{"compound": "C12H12N2Te2", "space_group": "P-1", "system": "pressure: 2 GPa", "method": "rVV10", "volume [Å^3/atom]": 10, "experiment": "C12H12N2Te2 (P-1) at ambient pressure: volume 11.63 Å³/atom (93 K, diffraction)"}
{"compound": "Ag3PSe4", "space_group": "Pmn21", "system": "+0.8% equibiaxial strain in (100)", "method": "hybrid DFT (HSE06)", "remark": "doubtful: this method may have relaxed the cell to another structure than the given one", "computed energy band gap [eV]": 1.3}
{"compound": "IrTe6Br3", "space_group": "R-3c", "method": "GLLB-SC", "me* [m_e]": 0.39}
{"compound": "Sn5C4O", "space_group": "R-3m", "method": "DFT-PBEsol", "volume [Å^3/atom]": 14}